Calculated properties

Ti3Se4 (P63/m) by DFT (PBE) → lattice constant a 9.921 Å, lattice constant c 3.567 Å, density 5.018 g/cm³, mean distance to the nearest neighbour 2.564 Å, shortest distance between two atoms 2.556 Å
NiCoGeSi(100) surface (No. 4), 13.7 Å slab by DFT (PBE) → surface energy 0.8 J/m²
ordered InTe0.5S0.5, isolated sheet by DFT (LDA) (remark: doubtful: it includes the strain energy of another functional's geometry) → energy of mixing from InTe and InS as such sheets 11.41 meV/atom
Pb2MgBr6 (No. 162) by DFT (PBEsol) → formation energy -1.2 eV per atom
Pb2SeTe (P4mm), (110) surface, 6.3 Å film by DFT (PBEsol) → surface energy 0.2 J/m²
TiHfNbC3 (P3m1), neutral C interstitial, 24-atom cell by DFT (PBEsol) → largest shift of a host atom 0.331 Å
ordered MoSe0.5Te1.5 (No. 11), neutral Se vacancy, relative to the pure elements, supercell of 24 atoms by r2SCAN+D3(BJ) → formation energy 3.6 eV
PdCo2 (No. 187), Au incorporated on the Pd sublattice, 25% Au-doped by DFT (PBEsol) → lattice constant a 2.615 Å, lattice constant c 12.40 Å, mean distance from the doped site to its 12 nearest neighbours 2.673 Å, change in volume per atom 2.047 %
NiCu2Al (P3m1) by DFT (PBE) → elastic constant C13 86.58 GPa, elastic constant C33 262.7 GPa, elastic constant C44 54.79 GPa, Poisson's ratio (Hill average) 0.323, longitudinal speed of sound in a polycrystal 5.391 km/s, transverse speed of sound in a polycrystal 2.757 km/s
CdPb3Se2Te2 (No. 166), neutral Se antisite on the Pb site (next to 6 Se), calculated in a cell of 32 atoms by PBE0@PBE → calculated widest gap near the Fermi level 1.288 eV, calculated gap between filled and empty levels 1.288 eV
In3PAs2 (P3m1), (11-20) surface, 6.5 Å film by PET-MAD-S 1.6 (machine-learned potential) → surface energy 0.7 J/m²
body-centered tetragonal indium(100) surface, 6.7 Å slab by DFT (PBEsol) → work function 4.1 eV; vs lab value: In (tetragonal, In type, I4/mmm): work function = 4.08 eV
PbZn2Cd2GeO8 (No. 25) by MACE-MPA-0+D3(BJ) (machine-learned potential) → elastic Debye temperature 342.3 K
SnHfSe4 (No. 164), neutral interstitial F, relative to the pure elements, supercell of 24 atoms by PET-MAD-S 1.6+D3(BJ) (machine-learned potential) → formation energy -2.0 eV
AlGaS3(001) surface (No. 12), 20.6 Å slab by DFT (PBE) → mean distance to the nearest neighbour 2.309 Å, distance between the film's outermost nuclei 19.45 Å, shortest distance between two atoms 2.262 Å
TlSbPBr(11-20) surface (No. 160), 6.0 Å slab by DFT (LDA) (remark: doubtful: it includes the strain energy of another functional's geometry) → surface energy 0.4 J/m²
Ga2Al4In2As5N3 (No. 6) by DFT (PBEsol) → formation energy -0.3 eV per atom
SiCO4 (No. 20) by DFT (PBE) → electron effective mass 0.64 electron masses
AlGaIn2Sb4 (No. 25), neutral Al antisite on the In site, relative to the pure elements, supercell of 32 atoms by DFT (PBE) → formation energy -0.1 eV
HgTe (P3221), (10-10) surface, 5.5 Å film by HSE06@PBE → ionization energy 4.8 eV; vs lab value: HgTe (F-43m): ionisation energy = 5.5 eV (photoelectric threshold)
alpha-PbF2 (Pnma) by DFT (PBEsol) → volume 16 Å³ per atom; vs lab value: volume = 16.01 Å³/atom (diffraction)
FeBiSc2O6 (No. 146), neutral Fe vacancy, relative to the pure elements, supercell of 40 atoms by DFT (PBE) → formation energy 4.1 eV
B3 zinc oxide(110) surface, 6.4 Å slab by DFT (r2SCAN) → calculated smallest direct gap 1.713 eV; vs lab value: bulk ZnO (zinc blende, F-43m): band gap = 3.27 eV
ruthenium aluminide, slab model of the (110) surface, slab thickness of about 11 Å by DFT (r2SCAN) → work function 4.8 eV